ZrTiSe4 [P2/m], -1% biaxial strain in the (001) plane by DFT (LDA) => average DOS within approximately ±0.2 eV of the Fermi level 0.244 states/eV per atom, strain energy per atom 1.380 meV per atom, average of the two in-plane principal stresses (tension taken as positive) -0.994 GPa
Ru2NiSnSi2 [P4/mmm] by DFT-HSE06 => average DOS within approximately ±0.2 eV of the Fermi level 0.241 states/eV per atom
PbCuNi2 [Pmmn] by DFT-r2SCAN => formation energy 0.2 eV per atom
Ga2ZnPt2 [P-3m1] by DFT-PBEsol => bulk modulus K 157 GPa
Ag2PdMg4 [R-3m] by WC => average DOS within approximately ±0.2 eV of the Fermi level 0.358 states/eV per atom
Mn3Ge [Pm-3m], +3% uniaxial strain along [001] by PBEsol+DMFT => highest long-lived on-site d-electron moment in the paramagnetic (PM) phase 2.026 μ_B, max. d-shell μ_inst 2.667 μ_B
Pd6ScGe2 [P-62m] by DFT-PBEsol => elastic stiffness c33 170.6 GPa, elastic stiffness c44 54.62 GPa, Poisson's ratio (Hill) 0.371, polycrystalline longitudinal sound velocity 4.678 km s⁻¹, vt (polycrystal) 2.119 km s⁻¹, Debye temperature derived from elastic moduli 288.0 K
Fe3Co4Pt3 [P3m1] by vdW-DF2 => mean atomic volume 14 Å3/atom
PbSnPd4YMg [C2/m], at 20 GPa by mBEEF => calculated bandgap 0.0 eV
fct PtCo, -0.5% uniaxial strain along [001] by DFT-HSE06 => magnetic moment 1.3 μ_B/atom [observed: unstrained PtCo (P4/mmm): net moment = 1.2 μB/atom]
Fe6PtPd [P-6m2] by EAM (force field) (remark: without LO-TO splitting) => highest Γ-point phonon frequency 267 cm⁻¹
In3AlP3As [P3m1], -0.75% biaxial strain in the (0001) plane by DFT-PBEsol => calculated bandgap 0.6 eV